Relaxed structures from a DFT study of interstitial Ta in HfSiO4 (I41/amd)

They can include metastable forms and reference structures, such as a clean host or a free molecule. Learned potentials proposed many of the starting structures, and made any amorphous part.

A periodic cell (Hf16O64Si16Ta, charge +4, net moment 1 μB), relaxed in DD-RSH-CAM:
97
Lattice="6.5812 -6.5812 5.9708 6.5812 6.5812 5.9708 -6.5812 -6.5812 5.9708" pbc="T T T"
Ta 1.778 0.072 1.882
O -1.277 -1.747 2.644
O 1.099 -1.601 2.658
Si -0.14 -1.661 3.769
Hf 3.474 1.781 3.824
O 3.124 -0.442 3.952
O 3.339 -2.861 4.153
O -0.017 -2.856 4.81
O -0.065 -0.405 4.769
Hf 0.033 -4.941 5.205
Si 3.23 -1.596 5.173
O -2.107 -4.805 5.505
O 4.486 -4.978 5.64
O 2.087 -4.929 5.647
O 2.107 1.64 5.562
O 4.518 1.655 5.644
O -4.6 -5.186 6.198
O 4.461 -1.528 6.215
O 2.045 -1.617 6.258
Hf 6.368 4.764 6.628
Si 3.283 -4.922 6.731
Si -3.1 -4.775 6.711
Hf -0.026 -1.651 6.738
Hf 6.553 -1.617 6.71
Si 3.271 1.648 6.686
O -0.021 -6.137 7.116
O -0.015 -3.733 7.132
O 6.409 -3.72 7.078
O 6.616 0.428 7.114
O 6.632 2.818 7.11
O 6.441 -6.194 7.272
O -2.917 -6.062 7.741
O 3.322 -6.119 7.812
O -3.139 -3.674 7.847
O 3.309 -3.704 7.787
O 3.271 0.453 7.764
O 3.274 2.857 7.752
Hf -2.998 -8.519 8.239
Hf 3.245 -8.197 8.227
Si 0.034 -4.938 8.196
Si 6.371 -4.803 8.211
Hf 3.264 -1.637 8.188
Si 6.625 1.614 8.194
O -1.104 -8.26 8.643
O 1.238 -8.21 8.618
O 5.34 -1.661 8.62
O 7.755 -1.687 8.612
O -1.219 -1.619 8.638
O 1.195 -1.626 8.628
O 7.814 -5.015 9.038
O 5.404 1.639 9.227
O -1.138 -4.936 9.324
O 1.23 -4.944 9.273
O 7.803 1.64 9.292
O 5.348 -4.83 9.388
Hf 3.373 1.663 9.566
Si 0.093 -8.242 9.727
Hf 3.259 -4.92 9.725
Si 6.555 -1.664 9.693
Si -0.008 -1.627 9.698
Hf 9.859 1.591 9.733
O 3.21 -9.463 10.132
O 3.29 -7.028 10.122
O 9.834 -2.826 10.139
O 3.297 -0.379 10.148
O 9.832 -0.433 10.116
O 3.194 -2.817 10.165
O 0.049 -9.45 10.781
O 0.036 -7.032 10.775
O -0.022 -2.861 10.767
O 6.618 -2.878 10.772
O -0.025 -0.461 10.834
O 6.55 -0.453 10.767
Hf -0.076 -11.499 11.162
Si 3.268 -8.238 11.194
Hf 0.061 -4.984 11.181
Si 3.292 -1.594 11.2
Si 9.8 -1.614 11.189
Hf 6.539 -4.929 11.306
O 2.096 -4.971 11.607
O 4.5 -4.953 11.653
O 2.072 -8.256 12.283
O 4.485 -8.231 12.258
O 4.507 -1.734 12.268
O 11.006 -1.653 12.253
O 8.635 -1.603 12.276
O 2.097 -1.456 12.372
Si 3.286 -5.019 12.684
Hf 6.62 -1.633 12.658
O 6.618 -6.128 13.132
O 6.623 -3.734 13.143
O 3.282 -6.18 13.777
O 3.261 -3.827 13.772
Hf 3.269 -8.195 14.171
Si 6.627 -4.938 14.226
O 5.389 -4.925 15.27
O 7.806 -4.95 15.356

A periodic cell (Hf16O64Si16Ta, charge +3), relaxed in DD-RSH-CAM:
97
Lattice="6.5812 -6.5812 5.9708 6.5812 6.5812 5.9708 -6.5812 -6.5812 5.9708" pbc="T T T"
O 1.164 -1.518 2.555
O -1.248 -1.733 2.694
Si -0.01 -1.599 3.731
Hf 3.359 1.678 3.753
O 3.292 -0.434 4.1
O 3.293 -2.835 4.158
O 0.089 -2.81 4.785
O -0.005 -0.375 4.78
Hf 0.038 -4.913 5.204
Si 3.29 -1.61 5.227
O 2.059 1.648 5.55
O 4.434 -4.908 5.605
O -2.025 -4.795 5.55
O 4.472 1.662 5.631
O 2.066 -4.928 5.657
O -4.465 -4.95 5.825
O 2.091 -1.607 6.306
O 4.502 -1.603 6.289
Si 3.264 -4.922 6.732
Si -3.073 -4.788 6.715
Hf 0.023 -1.63 6.745
Hf 6.598 -1.611 6.725
Si 3.239 1.657 6.68
Hf 6.333 4.719 6.734
Ta -5.05 -6.486 7.03
O -0.02 -6.106 7.125
O 6.449 -3.684 7.089
O 6.591 0.409 7.13
O 6.601 2.766 7.126
O 6.146 -6.091 7.222
O -0.01 -3.69 7.156
O -3.087 -6.166 7.645
O 3.299 -6.118 7.817
O 3.306 -3.716 7.794
O 3.251 0.465 7.774
O 3.237 2.858 7.766
O -3.128 -3.697 7.851
Hf 3.25 -8.203 8.237
Si 0.008 -4.91 8.208
Si 6.383 -4.809 8.212
Hf 3.314 -1.634 8.193
Si 6.585 1.584 8.213
Hf -3.14 -8.33 8.278
O -1.159 -8.22 8.648
O 1.222 -8.178 8.631
O 7.8 -1.665 8.621
O 5.389 -1.644 8.638
O 7.89 -5.19 8.728
O 1.242 -1.606 8.68
O -1.171 -1.522 8.714
O 5.371 1.637 9.249
O -1.197 -4.954 9.296
O 1.203 -4.913 9.291
O 7.777 1.627 9.293
O 5.398 -4.789 9.431
Hf 3.326 1.67 9.622
Si 0.044 -8.188 9.713
Hf 3.256 -4.929 9.724
Si 6.603 -1.65 9.708
Hf 9.824 1.632 9.72
Si 0.055 -1.592 9.768
O 3.248 -9.439 10.132
O 3.311 -7.014 10.139
O 9.825 -2.85 10.126
O 3.325 -2.848 10.104
O 9.839 -0.432 10.129
O 3.362 -0.399 10.16
O 0.026 -9.4 10.767
O 0.026 -7.001 10.787
O 6.66 -2.872 10.773
O -0.051 -2.846 10.789
O 6.582 -0.438 10.777
O 0.158 -0.425 10.969
Hf -0.15 -11.398 11.137
Si 3.31 -8.226 11.209
Hf 0.005 -4.959 11.184
Si 3.431 -1.661 11.157
Si 9.792 -1.641 11.186
Hf 6.499 -4.911 11.33
O 2.07 -4.921 11.613
O 4.467 -4.929 11.676
O 2.193 -1.635 12.24
O 2.112 -8.245 12.293
O 4.526 -8.222 12.282
O 4.576 -1.733 12.273
O 10.974 -1.656 12.276
O 8.627 -1.614 12.281
Si 3.247 -4.941 12.713
Hf 6.617 -1.606 12.689
O 6.596 -6.119 13.137
O 6.593 -3.718 13.151
O 3.256 -6.133 13.788
O 3.252 -3.739 13.795
Hf 3.315 -8.182 14.2
Si 6.597 -4.925 14.22
O 5.36 -4.929 15.268
O 7.769 -4.934 15.331

A periodic cell (Hf16O64Si16Ta, charge +2, net moment 1 μB), relaxed in DD-RSH-CAM:
97
Lattice="6.5812 -6.5812 5.9708 6.5812 6.5812 5.9708 -6.5812 -6.5812 5.9708" pbc="T T T"
Ta 1.638 0.113 1.492
O -1.234 -1.735 2.658
O 1.203 -1.617 2.671
Si -0.042 -1.658 3.738
Hf 3.393 1.666 3.752
O 3.312 -0.445 4.125
O 3.319 -2.868 4.175
O 0.03 -2.857 4.801
O -0.039 -0.423 4.781
Hf 0.034 -4.948 5.19
Si 3.289 -1.638 5.228
O -2.049 -4.814 5.509
O 2.066 -4.951 5.641
O 4.442 -4.935 5.605
O 2.07 1.622 5.559
O 4.483 1.646 5.626
O -4.507 -5.103 5.964
O 2.076 -1.638 6.29
O 4.491 -1.626 6.3
Hf 6.417 4.82 6.64
Si 3.262 -4.944 6.719
Si -3.051 -4.843 6.716
Hf -0.006 -1.661 6.719
Hf 6.575 -1.631 6.715
Si 3.251 1.633 6.674
O -0.013 -6.142 7.119
O -0.014 -3.737 7.132
O 6.441 -3.712 7.094
O 6.592 0.418 7.115
O 6.603 2.808 7.099
O 6.146 -6.13 7.205
O -2.87 -6.132 7.713
O 3.288 -6.142 7.799
O -3.166 -3.713 7.824
O 3.29 -3.737 7.785
O 3.26 0.437 7.762
O 3.245 2.831 7.758
Hf 3.268 -8.226 8.205
Si 0.013 -4.944 8.198
Si 6.325 -4.841 8.202
Hf 3.282 -1.661 8.199
Si 6.595 1.617 8.182
Hf -3.14 -8.344 8.277
O -1.13 -8.267 8.633
O 1.238 -8.219 8.625
O 5.359 -1.669 8.636
O 7.769 -1.679 8.613
O -1.216 -1.626 8.617
O 1.199 -1.638 8.627
O 7.778 -5.099 8.96
O 5.376 1.63 9.221
O 1.209 -4.951 9.277
O -1.167 -4.934 9.313
O 7.779 1.627 9.278
O 5.322 -4.813 9.408
Hf 3.337 1.638 9.601
Si 0.058 -8.24 9.712
Hf 3.241 -4.948 9.728
Si 6.573 -1.672 9.701
Si -0.013 -1.638 9.689
Hf 9.843 1.62 9.706
O 3.231 -9.473 10.121
O 3.298 -7.042 10.119
O 3.244 -2.856 10.117
O 9.821 -2.868 10.112
O 9.838 -0.454 10.111
O 3.314 -0.422 10.137
O -0.042 -2.867 10.742
O 0.036 -9.449 10.776
O 0.019 -7.035 10.777
O 6.626 -2.892 10.767
O 6.559 -0.46 10.769
O -0.035 -0.445 10.793
Hf -0.117 -11.497 11.166
Si 3.284 -8.254 11.187
Hf 0.014 -4.961 11.183
Si 3.318 -1.658 11.181
Si 9.799 -1.659 11.176
Hf 6.521 -4.943 11.286
O 2.078 -4.955 11.61
O 4.481 -4.952 11.667
O 2.087 -8.26 12.275
O 4.497 -8.25 12.253
O 4.511 -1.736 12.259
O 10.988 -1.685 12.256
O 2.075 -1.616 12.25
O 8.62 -1.637 12.263
Si 3.263 -4.966 12.706
Hf 6.589 -1.645 12.683
O 6.597 -6.144 13.126
O 6.612 -3.75 13.13
O 3.265 -6.164 13.774
O 3.254 -3.775 13.789
Hf 3.281 -8.213 14.174
Si 6.607 -4.948 14.214
O 7.787 -4.958 15.33
O 5.374 -4.935 15.262

A periodic cell (Hf16O64Si16Ta, charge +1), relaxed in DD-RSH-CAM with forces of up to 0.36 eV/Å left:
97
Lattice="6.5812 -6.5812 5.9708 6.5812 6.5812 5.9708 -6.5812 -6.5812 5.9708" pbc="T T T"
Ta 1.638 0.185 1.5
O 1.17 -1.585 2.646
O -1.255 -1.747 2.669
Si -0.052 -1.65 3.729
Hf 3.338 1.615 3.694
O 3.303 -2.873 4.179
O 3.355 -0.456 4.151
O 0.046 -2.849 4.794
O -0.055 -0.42 4.781
Hf 0.055 -4.947 5.174
Si 3.3 -1.655 5.237
O -2.009 -4.778 5.482
O 2.078 -4.952 5.637
O 4.453 -4.931 5.615
O 2.06 1.603 5.563
O 4.479 1.632 5.619
O -4.452 -5.049 5.894
O 4.495 -1.652 6.317
O 2.081 -1.637 6.292
Hf 6.444 4.872 6.637
Si -3.019 -4.852 6.683
Si 3.271 -4.947 6.723
Hf -0.004 -1.66 6.713
Hf 6.575 -1.64 6.713
Si 3.252 1.623 6.664
O 0.008 -6.143 7.114
O -0.008 -3.737 7.127
O 6.445 -3.724 7.112
O 6.591 0.416 7.113
O 6.613 2.819 7.095
O 6.071 -6.139 7.276
O -2.787 -6.146 7.63
O 3.267 -6.144 7.803
O -3.172 -3.728 7.804
O 3.281 -3.738 7.791
O 3.264 0.429 7.76
O 3.239 2.824 7.75
Hf 3.269 -8.232 8.19
Si 0.003 -4.946 8.195
Si 6.291 -4.848 8.231
Hf 3.281 -1.662 8.207
Si 6.601 1.626 8.172
Hf -3.166 -8.29 8.284
O -1.131 -8.269 8.635
O 1.238 -8.229 8.632
O 5.359 -1.674 8.645
O 7.768 -1.678 8.61
O -1.218 -1.649 8.604
O 1.196 -1.634 8.627
O 7.717 -5.039 9.034
O 5.38 1.633 9.208
O 1.195 -4.951 9.28
O -1.179 -4.931 9.303
O 7.786 1.625 9.273
O 5.279 -4.781 9.431
Hf 3.335 1.644 9.602
Si 0.053 -8.256 9.719
Hf 3.218 -4.947 9.744
Si -0.021 -1.651 9.683
Si 6.577 -1.671 9.704
Hf 9.868 1.625 9.706
O 3.229 -9.465 10.112
O 3.29 -7.037 10.123
O 9.814 -2.883 10.097
O 3.226 -2.847 10.125
O 9.841 -0.465 10.108
O 3.331 -0.42 10.139
O -0.025 -2.869 10.741
O 0.043 -9.463 10.788
O 0.018 -7.045 10.781
O 6.629 -2.883 10.775
O -0.069 -0.452 10.772
O 6.567 -0.456 10.766
Hf -0.07 -11.538 11.218
Si 3.281 -8.252 11.184
Hf -0.013 -4.954 11.182
Si 9.806 -1.678 11.169
Si 3.328 -1.649 11.191
Hf 6.522 -4.936 11.283
O 2.07 -4.957 11.616
O 4.476 -4.948 11.68
O 4.498 -8.257 12.245
O 4.534 -1.753 12.247
O 2.089 -8.262 12.277
O 10.992 -1.691 12.252
O 2.108 -1.579 12.277
O 8.622 -1.65 12.256
Si 3.256 -4.956 12.716
Hf 6.589 -1.651 12.696
O 6.593 -6.151 13.129
O 6.619 -3.756 13.136
O 3.266 -6.167 13.775
O 3.242 -3.765 13.795
Hf 3.282 -8.224 14.177
Si 6.606 -4.957 14.222
O 7.797 -4.975 15.325
O 5.38 -4.947 15.271

A periodic cell (Hf16O64Si16Ta, net moment 1 μB), relaxed in DD-RSH-CAM with forces of up to 0.21 eV/Å left:
97
Lattice="6.5812 -6.5812 5.9708 6.5812 6.5812 5.9708 -6.5812 -6.5812 5.9708" pbc="T T T"
Ta 1.642 0.217 1.494
O -1.249 -1.748 2.678
O 1.178 -1.614 2.675
Si -0.044 -1.658 3.739
Hf 3.291 1.593 3.66
O 3.298 -2.877 4.176
O 3.362 -0.463 4.152
O 0.039 -2.854 4.811
O -0.057 -0.428 4.787
Hf 0.059 -4.948 5.178
Si 3.3 -1.661 5.231
O -1.99 -4.787 5.504
O 2.085 -4.956 5.636
O 4.462 -4.929 5.613
O 2.062 1.596 5.583
O 4.484 1.621 5.634
O -4.402 -4.961 5.77
O 4.492 -1.656 6.315
O 2.081 -1.637 6.289
Si 3.28 -4.95 6.718
Si -3.042 -4.842 6.678
Hf -0.004 -1.658 6.715
Hf 6.575 -1.644 6.705
Si 3.259 1.619 6.675
Hf 6.475 4.887 6.663
O 0.014 -6.146 7.117
O -0.001 -3.739 7.134
O 6.443 -3.711 7.118
O 6.589 0.412 7.119
O 6.611 2.814 7.101
O 6.052 -6.138 7.287
O -2.771 -6.141 7.625
O 3.262 -6.146 7.8
O -3.167 -3.711 7.797
O 3.275 -3.739 7.784
O 3.266 0.425 7.77
O 3.239 2.823 7.759
Hf 3.275 -8.238 8.189
Si -0.006 -4.949 8.2
Si 6.316 -4.84 8.238
Hf 3.28 -1.659 8.204
Si 6.598 1.624 8.178
Hf -3.198 -8.276 8.258
O -1.138 -8.273 8.629
O 1.235 -8.234 8.632
O -1.216 -1.654 8.605
O 5.358 -1.668 8.643
O 7.767 -1.673 8.612
O 1.195 -1.636 8.63
O 7.671 -4.957 9.152
O 5.379 1.632 9.218
O 1.19 -4.955 9.281
O -1.187 -4.929 9.305
O 7.788 1.622 9.274
O 5.262 -4.788 9.411
Hf 3.319 1.644 9.636
Si 0.044 -8.263 9.714
Hf 3.216 -4.948 9.74
Si -0.022 -1.658 9.688
Si 6.574 -1.665 9.703
Hf 9.884 1.63 9.705
O 3.244 -9.451 10.107
O 3.287 -7.034 10.123
O 3.235 -2.853 10.108
O 9.812 -2.883 10.098
O 9.846 -0.467 10.113
O 3.333 -0.428 10.132
O -0.021 -2.875 10.743
O 0.044 -9.464 10.788
O 0.012 -7.048 10.777
O 6.613 -2.869 10.781
O -0.079 -0.46 10.77
O 6.57 -0.452 10.765
Si 3.283 -8.246 11.186
Hf -0.028 -4.951 11.183
Si 3.32 -1.658 11.181
Si 9.814 -1.684 11.173
Hf -0.021 -11.563 11.252
Hf 6.537 -4.937 11.251
O 2.068 -4.96 11.615
O 4.477 -4.95 11.67
O 4.499 -8.249 12.246
O 4.526 -1.75 12.239
O 2.099 -1.611 12.246
O 2.09 -8.255 12.276
O 8.622 -1.654 12.256
O 10.997 -1.694 12.259
Si 3.259 -4.958 12.71
Hf 6.582 -1.657 12.698
O 6.591 -6.156 13.118
O 6.618 -3.757 13.129
O 3.268 -6.17 13.77
O 3.245 -3.768 13.788
Hf 3.282 -8.226 14.185
Si 6.598 -4.961 14.212
O 5.375 -4.958 15.257
O 7.794 -4.983 15.306

A periodic cell (Hf16O64Si16Ta, charge -1), relaxed in DD-RSH-CAM with forces of up to 0.20 eV/Å left:
97
Lattice="6.5812 -6.5812 5.9708 6.5812 6.5812 5.9708 -6.5812 -6.5812 5.9708" pbc="T T T"
O -1.187 -1.464 2.627
O 1.242 -1.691 2.652
Si 0.032 -1.611 3.711
Hf 3.458 1.631 3.731
O 3.342 -2.869 4.148
O 3.311 -0.452 4.142
O -0.028 -2.827 4.767
O 0.071 -0.41 4.778
Hf 0.006 -4.945 5.204
Si 3.32 -1.663 5.213
O 2.079 -4.918 5.546
O 4.768 -5.079 5.609
O -4.385 -4.904 5.595
O -2.045 -4.877 5.581
O 4.539 1.624 5.633
O 2.134 1.637 5.685
O 2.107 -1.65 6.274
O 4.527 -1.667 6.283
Si -3.203 -4.935 6.697
Hf 0.041 -1.693 6.713
Hf 6.626 -1.614 6.695
Si 3.349 1.622 6.73
Hf 6.694 4.935 6.662
O -0.301 -6.138 7.02
Si 2.796 -5.226 6.968
O 7.044 -6.095 7.147
O 0.12 -3.769 7.121
O 6.8 -3.67 7.1
O 6.622 0.433 7.147
O 6.604 2.862 7.147
Ta 4.844 -6.239 7.351
O -3.248 -6.153 7.757
O 3.122 -3.768 7.772
O -3.192 -3.741 7.791
O 3.356 0.41 7.79
O 3.401 2.833 7.792
O 1.718 -5.84 8.03
Hf -3.264 -8.252 8.185
Si 0.215 -5.015 8.216
Si 6.907 -4.838 8.177
Hf 3.316 -1.72 8.18
Si 6.661 1.644 8.203
Hf 3.148 -8.242 8.264
O 1.116 -8.309 8.596
O -1.243 -8.213 8.638
O 5.425 -1.676 8.575
O 7.843 -1.652 8.633
O -1.156 -1.645 8.605
O 1.242 -1.649 8.627
O 5.503 -5.032 9.002
O 7.873 1.644 9.245
O -1.097 -5.047 9.256
O 5.449 1.637 9.271
O 7.949 -4.828 9.362
O 1.12 -4.433 9.567
Si -0.041 -8.205 9.7
Hf 3.159 -4.946 9.653
Si 6.612 -1.667 9.668
Si 0.035 -1.635 9.695
Hf 3.37 1.636 9.685
Hf 9.971 1.634 9.751
O 3.321 -9.432 10.122
O 3.176 -7.033 10.131
O 3.405 -2.856 10.077
O 9.962 -2.852 10.149
O 9.899 -0.455 10.112
O 3.348 -0.448 10.109
O 6.568 -2.879 10.725
O 6.609 -0.46 10.731
O 0.119 -0.407 10.737
O 0.004 -9.4 10.768
O 0.056 -6.995 10.759
O -0.111 -2.764 10.839
Hf 0.133 -11.472 11.093
Si 3.308 -8.23 11.199
Hf 0.042 -4.873 11.22
Hf 6.657 -4.935 11.215
Si 3.355 -1.67 11.155
Si 9.883 -1.633 11.212
O 4.553 -4.972 11.547
O 2.12 -4.98 11.701
O 4.539 -8.212 12.242
O 2.158 -1.71 12.231
O 4.531 -1.683 12.249
O 8.649 -1.692 12.248
O 2.132 -8.244 12.298
O 11.112 -1.587 12.286
Si 3.387 -4.961 12.682
Hf 6.557 -1.595 12.658
O 6.607 -3.738 13.049
O 6.648 -6.155 13.085
O 3.411 -6.159 13.773
O 3.394 -3.747 13.753
Si 6.645 -4.929 14.131
Hf 3.34 -8.227 14.182
O 5.457 -4.912 15.205
O 7.867 -4.895 15.188

A periodic cell (Hf16O64Si16Ta, charge -2, net moment 1 μB), relaxed in DD-RSH-CAM:
97
Lattice="6.5812 -6.5812 5.9708 6.5812 6.5812 5.9708 -6.5812 -6.5812 5.9708" pbc="T T T"
O 1.213 -1.648 2.636
O -1.181 -1.595 2.656
Hf 3.351 1.693 3.63
Si 0.035 -1.653 3.736
O 3.351 -2.885 4.041
O 3.262 -0.246 4.025
O -0.031 -2.893 4.767
O 0.022 -0.421 4.781
Hf 0.072 -4.976 5.179
Si 3.059 -2.107 5.441
O 2.11 -5.25 5.521
O -4.489 -4.891 5.599
O -2.067 -4.928 5.566
O 4.485 -4.844 5.625
O 4.582 1.819 5.587
O 2.146 2.067 5.667
Ta 1.969 -0.104 5.894
O 4.519 -1.842 6.269
O 2.444 -3.216 6.492
Si -3.262 -4.888 6.642
Si 3.235 -4.725 6.713
Hf 6.527 -1.644 6.687
Si 3.423 1.908 6.678
Hf 6.606 4.952 6.715
Hf 0.005 -1.791 6.753
O 0.032 -6.207 7.134
O 6.603 -6.122 7.104
O -0.031 -3.845 7.083
O 6.609 -3.724 7.128
O 6.577 0.46 7.076
O 6.598 2.875 7.128
O 3.3 0.576 7.61
O -3.245 -6.085 7.7
O 3.205 -6.05 7.749
O -3.236 -3.681 7.715
O 3.426 2.999 7.832
O 3.789 -3.825 8.071
Hf 3.276 -1.768 8.128
Hf 3.305 -8.087 8.188
Si 0.046 -4.998 8.19
Si 6.616 -4.931 8.196
Si 6.588 1.648 8.166
Hf -3.272 -8.142 8.264
O -1.182 -8.217 8.603
O 1.226 -8.23 8.608
O 1.205 -1.811 8.649
O -1.196 -1.647 8.633
O 5.39 -1.563 8.583
O 7.8 -1.621 8.611
O 7.846 -4.869 9.234
O 5.385 1.616 9.231
O 7.797 1.647 9.225
O 5.478 -5.053 9.33
O -1.15 -4.944 9.255
O 1.251 -4.913 9.258
Si 0.014 -8.226 9.678
Hf 3.373 -4.914 9.717
Si 0.008 -1.662 9.704
Si 6.578 -1.612 9.658
Hf 9.883 1.629 9.674
Hf 3.318 1.682 9.675
O 3.304 -9.411 10.137
O 3.294 -7.005 10.094
O 9.922 -2.782 10.063
O 3.272 -0.413 10.061
O 9.945 -0.431 10.051
O 3.259 -2.855 10.219
O 0.028 -9.436 10.742
O 0.005 -7.017 10.744
O 6.549 -2.811 10.733
O 0.034 -0.424 10.741
O 6.568 -0.43 10.746
O -0.005 -2.836 10.806
Hf -0.021 -11.5 11.183
Si 3.285 -8.2 11.188
Hf 0.049 -4.924 11.161
Hf 6.593 -4.88 11.15
Si 3.286 -1.585 11.187
Si 9.894 -1.598 11.159
O 2.09 -4.933 11.62
O 4.515 -4.944 11.616
O 2.07 -8.193 12.247
O 4.507 -1.571 12.249
O 8.678 -1.625 12.222
O 11.092 -1.569 12.248
O 4.485 -8.151 12.259
O 2.086 -1.552 12.272
Si 3.303 -4.892 12.676
Hf 6.58 -1.652 12.651
O 6.719 -6.157 13.114
O 6.548 -3.721 13.1
O 3.304 -6.104 13.744
O 3.307 -3.68 13.716
Hf 3.303 -8.188 14.152
Si 6.619 -4.927 14.165
O 5.412 -4.97 15.231
O 7.83 -4.886 15.218

A periodic cell (Hf16O64Si16Ta, charge -4, net moment 1 μB), relaxed in DD-RSH-CAM with forces of up to 0.14 eV/Å left:
97
Lattice="6.5812 -6.5812 5.9708 6.5812 6.5812 5.9708 -6.5812 -6.5812 5.9708" pbc="T T T"
O 1.109 -1.7 2.604
O -1.578 -2.452 3.385
Si -0.191 -1.675 3.643
Hf 3.291 1.686 3.998
O 3.273 -2.79 4.087
O 3.294 -0.418 4.156
O 0.283 -2.821 4.833
O -0.075 -0.473 4.757
Hf 0.231 -4.885 5.223
Si 3.308 -1.633 5.207
O 4.546 -4.745 5.378
O -4.57 -5.057 5.462
O 2.284 -4.995 5.636
O -1.997 -4.842 5.565
O 2.092 1.661 5.769
O 4.49 1.677 5.794
O 2.147 -1.566 6.308
O 4.527 -1.636 6.253
Hf 0.067 -1.665 6.612
Hf 6.612 -1.62 6.633
Hf 6.664 5.119 6.605
Si 3.641 -4.994 6.781
O 6.858 -3.573 6.859
Si 3.279 1.664 6.853
O 0.174 -6.133 7.077
O 0.229 -3.671 7.108
O 6.641 0.488 7.127
O 6.576 2.91 7.142
Si -2.294 -4.883 7.151
Ta 7.973 -5.104 7.407
O -3.289 -6.125 7.751
O -3.333 -3.742 7.793
O 3.277 -3.701 7.777
O 3.032 -6.162 7.863
Si 5.662 -5.554 7.894
O 3.324 0.427 7.85
O 3.272 2.877 7.879
Si -0.231 -4.899 8.149
Hf -3.329 -8.219 8.201
O 5.528 -7.203 8.25
Hf 3.322 -1.659 8.207
Si 6.589 1.69 8.208
Hf 3.425 -8.197 8.311
O 1.209 -8.172 8.544
O -1.223 -8.069 8.572
O -1.178 -1.69 8.569
O 1.244 -1.582 8.607
O 5.422 -1.642 8.57
O 7.846 -1.637 8.636
O 1.066 -4.874 9.275
O 5.428 1.55 9.291
O 7.836 1.682 9.261
O 5.223 -4.95 9.407
O 7.927 -4.931 9.444
O -1.22 -4.915 9.541
Si 0.015 -8.103 9.608
Si 0.022 -1.625 9.642
Hf 3.137 -4.93 9.676
Si 6.612 -1.636 9.659
Hf 9.909 1.674 9.698
Hf 3.304 1.7 9.812
O 3.291 -2.841 10.112
O 9.936 -2.823 10.131
O 3.363 -0.445 10.111
O 9.954 -0.436 10.087
O 2.847 -9.453 10.238
O 3.3 -7.024 10.172
O -0.06 -9.328 10.611
O 6.573 -2.839 10.717
O -0.038 -0.395 10.679
O 6.644 -0.43 10.733
O 0.056 -6.959 10.754
O 0.049 -2.784 10.76
Hf 0.041 -11.399 10.935
Hf 6.537 -4.943 11.067
Si 3.263 -8.263 11.207
Hf 0.006 -4.866 11.223
Si 3.351 -1.633 11.176
Si 9.916 -1.616 11.193
O 2.081 -4.902 11.608
O 4.49 -4.904 11.654
O 4.504 -8.344 12.243
O 2.142 -1.654 12.24
O 8.686 -1.672 12.196
O 2.123 -8.082 12.333
O 4.538 -1.625 12.252
O 11.115 -1.637 12.259
Hf 6.659 -1.592 12.629
Si 3.29 -4.913 12.685
O 6.58 -6.146 12.989
O 6.573 -3.69 13.005
O 3.293 -6.125 13.745
O 3.264 -3.693 13.738
Si 6.591 -4.921 14.024
Hf 3.312 -8.2 14.168
O 5.362 -4.927 15.051
O 7.798 -4.933 15.074

A periodic cell (Hf16O64Si16Ta, charge -5), relaxed in DD-RSH-CAM with forces of up to 0.19 eV/Å left:
97
Lattice="6.5812 -6.5812 5.9708 6.5812 6.5812 5.9708 -6.5812 -6.5812 5.9708" pbc="T T T"
Ta 1.407 1.401 1.419
O 1.062 -1.865 2.642
O -1.624 -2.458 3.423
Si -0.22 -1.708 3.659
Hf 3.288 1.699 3.973
O 3.26 -2.779 4.087
O 3.252 -0.406 4.155
O -0.07 -0.49 4.76
O 0.241 -2.84 4.865
Hf 0.24 -4.893 5.228
Si 3.296 -1.625 5.201
O 4.546 -4.737 5.375
O -4.553 -5.076 5.458
O 2.288 -4.999 5.637
O -1.99 -4.83 5.567
O 2.088 1.67 5.763
O 4.481 1.666 5.781
O 4.515 -1.622 6.246
O 2.139 -1.563 6.307
Hf 0.064 -1.665 6.626
Hf 6.609 -1.648 6.619
Hf 6.723 5.224 6.645
Si 3.652 -4.996 6.784
O 6.855 -3.587 6.842
Si 3.277 1.667 6.844
O 0.177 -6.126 7.077
O 0.274 -3.661 7.125
O 6.647 0.459 7.134
O 6.558 2.87 7.127
Si -2.264 -4.846 7.157
O -3.215 -6.095 7.772
O -3.32 -3.732 7.805
O 3.279 -3.697 7.767
O 3.321 0.432 7.845
O 3.022 -6.156 7.87
Si 5.679 -5.561 7.886
O 3.276 2.883 7.867
Hf -3.422 -8.163 8.185
Si -0.212 -4.883 8.154
Hf 3.321 -1.66 8.2
Si 6.59 1.671 8.204
Hf 3.42 -8.189 8.3
O 5.522 -7.214 8.282
O 1.199 -8.166 8.542
O -1.238 -8.052 8.561
O -1.172 -1.681 8.57
O 5.424 -1.652 8.565
O 1.249 -1.578 8.608
O 7.852 -1.648 8.644
O 1.079 -4.874 9.279
O 5.427 1.54 9.29
O 7.834 1.667 9.266
O 5.232 -4.954 9.403
O 7.926 -4.918 9.438
O -1.212 -4.91 9.538
Si -0.007 -8.086 9.598
Hf 3.144 -4.936 9.677
Si 0.028 -1.621 9.652
Si 6.613 -1.644 9.657
Hf 9.915 1.695 9.691
Hf 3.305 1.703 9.812
O 3.322 -2.85 10.086
O 9.949 -2.811 10.144
O 3.359 -0.453 10.103
O 9.949 -0.427 10.081
O 3.294 -7.029 10.175
O 2.81 -9.463 10.25
O -0.076 -9.31 10.605
O 0.052 -6.948 10.749
O 6.57 -2.844 10.716
O -0.022 -0.378 10.665
O 6.643 -0.436 10.729
O 0.055 -2.784 10.751
Hf 0.049 -11.381 10.955
Hf 6.545 -4.948 11.058
Si 3.258 -8.273 11.204
Hf 0.006 -4.852 11.233
Si 3.367 -1.653 11.16
Si 9.921 -1.596 11.201
O 2.089 -4.902 11.606
O 4.493 -4.898 11.654
O 4.5 -8.347 12.245
O 2.159 -1.751 12.21
O 8.681 -1.667 12.193
O 4.552 -1.613 12.228
O 2.123 -8.082 12.336
O 11.111 -1.583 12.273
Hf 6.643 -1.59 12.636
Si 3.293 -4.898 12.688
O 6.585 -6.141 12.99
O 6.575 -3.688 13.005
O 3.296 -6.119 13.74
O 3.265 -3.686 13.745
Si 6.594 -4.916 14.028
Hf 3.31 -8.193 14.171
O 5.361 -4.924 15.046
O 7.805 -4.921 15.069
